DFT results

Al3NP2 (space group P3m1), (0001)-plane biaxial strain: +3%, cell clamped out of plane / GGA-PBE / mean distance to the closest neighbouring atom: 2.178 Å / shortest P–neighbor distance in the first coordination shell: 2.338 Å / longest P bond length in the first coordination shell: 2.391 Å
K2SbNbO6 (space group Pmm2), biaxial ε_∥ = -1%, (100) plane / DFT-LDA / conduction-band effective mass: 0.23 m₀
PtNiCu2 (space group C2/m), -1.5% biaxial strain in the (010) plane / GGA-PBE / longest Ni bond length in the first coordination shell: 2.711 Å / strain perpendicular to the (010) plane: 1.344 %
GaBAs2 (space group P-6m2) / r2SCAN+rVV10 / volume: 22.8 Å^3/atom
ordered Mg0.25Cd0.25Zn0.5S (space group P3m1), biaxial ε_∥ = +1.5%, (0001) plane / GGA-PBEsol / conduction-band effective mass: 0.17 m₀
rhombohedral AlLaO3 (space group R-3c), biaxial ε_∥ = +1%, (11-20) plane / DFT-LDA (remark: without LO-TO splitting) / top zone-centre optical mode: 763 cm^-1
manganese silicide (MnSi) (space group P63/mmc) / GGA-PBE / volume: 17.1 Å^3/atom [expt.: MnSi (P213): volume 11.84 Å³/atom (diffraction)]
Ag2PbGeTe4 (space group Ama2), -1.6% biaxial strain in the (001) plane / GGA-PBEsol (remark: doubtful: the gap is so narrow that the bands may be inverted) / conduction-band effective mass: 0.30 m₀